Simulation summary

compound & space group & case & theory & remark & result & experiment \\
\hline
Cu$_2$ZnIn$_2$S$_5$ & Cm, no. 8 & - & HSE06 hybrid DFT & - & calculated E$_g$^dir 1.19 eV; calculated band gap with SOC 1.19 eV; theoretical density 4.55 g/cm3; decomposition energy ΔE$_d$ (compound minus competing phases) 12 meV atom⁻¹ & - \\
Ti5VC3 & C2/m & - & r2SCAN meta-GGA & - & hyperbolic bandwidth 0.00 eV; C* (CIE L*C*h) 1; CIE L* 74; red–green coordinate a* -1; CIELAB b* 0.0; smallest eigenvalue of the plasma frequency tensor 2.81 eV & - \\
GaAlN$_2$ & Pna2$_1$, no. 33 & temperature: 300 & Boltzmann equation in r²SCAN & - & directionally averaged lattice thermal conductivity κ$_L$ at 300 K from the r2SCAN phonon BTE 110.19 W/mK; lowest principal lattice thermal conductivity at 300 K from the phonon Boltzmann equation with r2SCAN force constants 109.41 W/mK; ratio of κ$_L$ in the most conductive direction to that in the least conductive at 300 K (Boltzmann transport, r²SCAN) 1.01; mean relative spectral width of the phonon modes at 300 K from Boltzmann transport theory at the r²SCAN level 0.32 %; Wigner coherence term as a fraction of the total lattice thermal conductivity at 300 K (r2SCAN, Boltzmann transport) 0.13 % & - \\
TaNb$_4$Ge$_3$ & I4/mcm, no. 140 & (411) facet & r2SCAN meta-GGA & - & work function φ 4.1 eV & - \\
Mg$_2$ZrIn$_3$ & Cmmm, no. 65 & - & isotropic Eliashberg theory in r²SCAN & - & superconducting critical temperature T$_c$ (isotropic Migdal–Eliashberg, r2SCAN, with any spin–orbit coupling correction) 0.0 K & - \\
perovskite TbScO$_3$ & - & - & HSE06 hybrid DFT & - & V/N 12 Å³/atom & volume 12.39 Å³/atom (diffraction) \\
Ba$_4$Hf$_3$O$_{10}$ & I4/mmm, no. 139 & - & r2SCAN meta-GGA & without LO-TO splitting & top zone-centre optical mode 710 cm^-1 & - \\
Ba2YInTe5 & Cmc21 & - & r²SCAN+rVV10 & - & elastic shear modulus 18 GPa; elastic modulus (E) 46 GPa & - \\
La$_2$SiP & Cmcm, no. 63 & - & DFT-LDA & - & elastic shear modulus 40 GPa; elastic modulus (E) 102 GPa & - \\
SrZn3O4 & Cm & (401) surface & r2SCAN meta-GGA & - & surface energy σ 0.9 J/m2 & - \\
Cu$_2$GeTeS$_2$ & Cc, no. 9 & (001) facet & r²SCAN+rVV10 & - & surface energy σ 0.4 J/m2 & - \\
Ti$_3$PtC & R$\bar{3}$c, no. 167 & - & r2SCAN meta-GGA & - & magnetization M 0.0 Bohr magnetons per atom & - \\
Fe$_5$Ni$_3$ & Cmmm, no. 65 & - & r2SCAN meta-GGA & - & theoretical density 8.26 g/cm3; decomposition energy ΔE$_d$ (compound minus competing phases) 37 meV atom⁻¹; energy of cohesion 4.71 eV/atom; DOS at the Fermi level 0.65 per eV per atom & - \\
Sr$_2$Mg$_2$Cd$_{15}$ & R$\bar{3}$m, no. 166 & (11$\bar{2}$0) facet & r2SCAN meta-GGA & - & surface energy σ 0.7 J/m2 & - \\
Hf$_3$C$_2$N & P$\bar{3}$m1, no. 164 & - & r2SCAN meta-GGA & - & root mean square Fermi velocity 9.87 10⁵ m/s; Drude plasma frequency for E ∥ a 6.01 eV; intraband plasma frequency for b-axis polarisation 6.01 eV; c-axis plasma frequency 4.29 eV & - \\
Cd$_4$GeS$_6$ & Cc, no. 9 & - & r²SCAN's bands fitted to HSE06's (with spin-orbit coupling) & - & SOC-included HSE06 gap of the input bands 2.43 eV & - \\
Sc5Ag4Si6 & Immm & - & Meep, on r²SCAN & - & wire grid polarizer contrast ratio at 248 nm 27.3 dB; transmission of the wire grid at 248 nm 46 % & - \\
CdZn$_4$Se$_4$S & Imm2, no. 44 & - & derived from AMSET without the carriers' screening of phonons (r²SCAN's bands fitted to HSE06's, with spin-orbit coupling), and from the phonons' Boltzmann equation (r²SCAN) & - & n-type zT_max at 600 K with κ$_{lat}$ extrapolated from 300 K 0.055 & - \\
CdNpO$_4$ & Cmmm, no. 65 & - & HSE06, on the structure from r²SCAN, of the electrons alone, at long wavelengths & - & birefringence Δn 0.442; n 2.141 & - \\
Zr$_2$PtSi$_2$ & C2/m, no. 12 & - & r2SCAN meta-GGA & - & hyperbolic bandwidth 0.00 eV; C* (CIE L*C*h) 5; CIE L* 76; red–green coordinate a* 0.00; CIELAB b* 5; smallest eigenvalue of the plasma frequency tensor 2.71 eV & - \\
fcc Ge & - & NM calculation & r2SCAN meta-GGA & - & V/N 19 Å³/atom & Ge (Fd-3m): volume 22.64 Å³/atom (298 K, diffraction) \\
AuGaO2 & P63/mmc & - & r2SCAN meta-GGA & - & formation energy per atom -1.3 eV/atom & - \\
GdMn3V4O12 & Im-3 & - & r²SCAN+U & - & theoretical density 5.78 g/cm3; decomposition energy ΔE$_d$ (compound minus competing phases) 40 meV atom⁻¹ & - \\
LiSb$_2$Te$_4$ & R$\bar{3}$m, no. 166 & (0001) facet & r²SCAN+rVV10 & - & surface energy σ 0.2 J/m2 & - \\